Calculated properties

- Au₃Na₄ (space group P6/mmm): r²SCAN formation energy -0.28 eV/atom
- SrMgSiSe4 (space group I-4): PBE volume 27.6 Å³/atom
- alpha-lithia, compare: elements: PBEsol volume in PBEsol 8.00 Å³ per atom, formation energy in PBEsol -1.867 eV per atom; vs experiment: volume 8.22 Å³/atom (diffraction), formation enthalpy -598 kJ/mol (298 K, Kubaschewski thermochemical tables)
- In2TeS (space group R3m), temperature: 300: r2SCAN+rVV10 share of the heat-carrying phonons' scattering that is by four-phonon collisions at 300 K by the Boltzmann equation in r2SCAN 13 %, free path beyond which half of the heat is carried at 300 K by the Boltzmann equation in r2SCAN 60.3 nm
- lithium lanthanum orthosilicate (LiLaSiO₄) (space group I4̄): HSE06 formation energy -3.07 eV/atom
- wurtzite zinc(II) oxide (space group P6₃mc): HSE06 calculated band gap 2.51 eV; vs experiment: band gap 3.4 eV
- H₆RuSr₂ (space group Fm3̄m): PBE volume 12.3 Å³/atom; vs experiment: volume 12.19 Å³/atom (diffraction)
- YRhAl4 (space group Cmcm): PBE formation energy -0.67 eV/atom
- Ca₃EuH₂N₂ (space group Pm): r²SCAN largest atomic moment 6.57 μB, magnetisation 0.62 T, lead of parallel spins over the best other order 2 meV per magnetic atom
- BaKPb₆ (space group P6̄m2): r2SCAN+rVV10 density 8.86 g/cm³, energy above competing phases 13 meV/atom, cohesive energy 3.06 eV/atom, states at Fermi level 0.63 per eV per atom
- Ba2PbSn2S5 (space group P-1): r2SCAN+rVV10 density 5.33 g/cm³, cohesive energy 4.33 eV/atom
- potassium tetraiodopalladate (K₂PdI₄) (space group P4/mmm): r²SCAN volume 42.6 Å³/atom
- Ba₃H₄O₉Sn₂ (space group C2/m): r2SCAN+rVV10 net magnetic moment 0.00 μB/atom
- C₂CaMn₂ (space group I4/mmm): r²SCAN density 4.64 g/cm³, cohesive energy 4.84 eV/atom, states at Fermi level 0.257 per eV per atom
- EuLi₂Se₂ (space group P3̄m1): r2SCAN+rVV10 volume 22.1 Å³/atom
- CrF₃In (space group P3₁21): r2SCAN+U+rVV10 largest atomic moment 3.10 μB, magnetisation 0.62 T, lead of parallel spins over the best other order 1.6 meV per magnetic atom